Calculated properties

Crystal & Symmetry & Case & Theory & Remark & Result & experimental value \\
\hline
potassium tantalum bismuth oxide (K$_3$Ta$_2$BiO$_9$) & P$\bar{3}$m1, trigonal & - & PBEsol & without LO-TO splitting & highest phonon wavenumber at q = 0 (without LO–TO splitting) 870 cm⁻¹ & - \\
hafnium titanium selenide (HfTiSe$_6$) & Pm, monoclinic & - & HSE06+D3(BJ) & - & calculated minimum direct band gap 0.846 eV & - \\
S$_3$Te$_4$Zn$_7$ & Imm2, orthorhombic & - & HSE06 & - & calculated energy band gap 1.6 eV & - \\
1T-PdSe$_2$ & - & at p = 1 GPa & HSE06+D3(BJ) & - & average volume per atom 18 Å3/atom & PdSe2 (Pbca) at ambient pressure: volume = 21.20 Å³/atom (diffraction) \\
yttrium palladium germanide (Y$_2$Pd$_2$Ge) & Immm, orthorhombic & - & PBEsol & - & longitudinal wave velocity of the polycrystalline aggregate 4.451 km s⁻¹; aggregate shear-wave velocity V$_S$ 2.040 km s⁻¹; Debye temperature (elastic) 252.3 K & - \\
intermetallic Ta$_2$Al & Cmcm, orthorhombic & - & PBEsol & - & N(E) within ~0.2 eV of E$_F$ 0.695 states/eV per atom; isotropically averaged Drude plasma energy 4.017 eV; ρ$_{0λ}$ averaged over transport directions 12.82 10⁻¹⁶ Ω m² & - \\
half-Heusler LiMgSb & F-43m & on the lattice of LiMgBi & PBE0@PBE & - & calculated minimum direct band gap 2.778 eV & - \\
intermetallic ScHfAu$_2$ & Fm$\bar{3}$m, cubic & - & LDA & - & N(E) within ~0.2 eV of E$_F$ 0.988 states/eV per atom; average electron speed at the Fermi level 3.990 10⁵ m/s & - \\
intermetallic Ir$_2$Ni & P$\bar{3}$m1, trigonal & - & LDA & - & average volume per atom 13 Å3/atom & - \\
Cs$_2$H$_5$KOZr & I4mm, tetragonal & under uniaxial strain of -1% in the [100] direction & r2SCAN & - & total (electronic + ionic) dielectric constant 10 & - \\
Cs$_2$FRbTe & P4/mmm, tetragonal & - & PBEsol & - & lowest zone-center optical phonon frequency (negative if imaginary) 29.96 cm⁻¹ & - \\
ScAlPAs & R3m & +0.5% biaxial strain in the (11-20) plane & HSE06 & - & calculated energy band gap 1.5 eV & - \\
calcium cadmium antimonide (CaCd$_2$Sb$_2$) & P$\bar{3}$m1, trigonal & - & PBEsol & without LO-TO splitting & highest phonon wavenumber at q = 0 (without LO–TO splitting) 164 cm⁻¹ & - \\
Al$_2$MnS$_2$Se$_2$ & P1, triclinic & - & LDA+U & - & largest atomic spin magnetic moment 4.507 μ_B & - \\
SrCa2Ga4 & Immm & +2.4% biaxial strain in the (001) plane & r2SCAN & doubtful: the k-mesh, or the interpolation on it, may be too coarse; without LO-TO splitting & highest phonon wavenumber at q = 0 (without LO–TO splitting) 207 cm⁻¹ & - \\
K2PbSnBi2 & P3m1 & - & PET-OMat-S (machine-learned potential) & - & lowest zone-center optical phonon frequency (negative if imaginary) 23.36 cm⁻¹ & - \\
CaMg$_2$O$_8$P$_2$ & R$\bar{3}$, rhombohedral & - & PBEsol & - & formation energy from the elements -2.7 eV atom⁻¹ & - \\
CSi & P3m1, trigonal & under uniaxial strain of -1.5% in the [11$\bar{2}$0] direction & HISS & - & average volume per atom 10 Å3/atom & unstrained CSi (R3m): volume = 10.33 Å³/atom (diffraction) \\
intermetallic Sr$_3$In$_4$ & Immm, orthorhombic & - & optB88-vdW & doubtful: it includes the strain energy of another functional's geometry & formation energy from the elements -0.5 eV atom⁻¹ & - \\
MgAs2 & I4122 & at 1 GPa & PET-MAD-S 1.6 (machine-learned potential) & - & average lattice thermal conductivity at 300 K 6.279 W/mK; phonon thermal conductivity perpendicular to the c-axis at 300 K 5.395 W/mK; c-axis lattice thermal conductivity at 300 K 8.047 W/mK; Tr(κ$_L$)/3 at 300 K with zero isotopic mass variance 6.330 W/mK & - \\
cesium thorium tin sulfide (Cs$_2$ThSnS$_4$) & P2/m, monoclinic & - & PET-MAD-S 1.6 (machine-learned potential) & without LO-TO splitting & highest phonon wavenumber at q = 0 (without LO–TO splitting) 295 cm⁻¹ & - \\
barium lutetium vanadium oxide (Ba$_2$LuVO$_6$) & Fm$\bar{3}$m, cubic & same cell size and shape as Ba$_2$ScVO$_6$ & r2SCAN & - & ⟨d$_{NN}$⟩ 2.096 Å; average distance from the Lu site to its 6 nearest neighbors 2.158 Å & - \\
calcium cadmium oxide (Ca$_2$CdO$_3$) & P$\bar{3}$m1, trigonal & - & PBEsol & - & average volume per atom 13 Å3/atom & - \\
Ca$_3$S$_4$Sb$_2$Te$_2$ & R$\bar{3}$m, rhombohedral & biaxial ε$_∥$ = +0.75%, (0001) plane & r²SCAN+D3(BJ) & - & cell parameter a 4.107 Å; length of lattice vector c 59.50 Å; calculated density 4.282 g/cc; ⟨d$_{NN}$⟩ 2.887 Å; shortest bond length from Ca to its first coordination sphere 2.845 Å; maximum first-shell Ca–neighbour separation r$_{max}$ 2.863 Å & - \\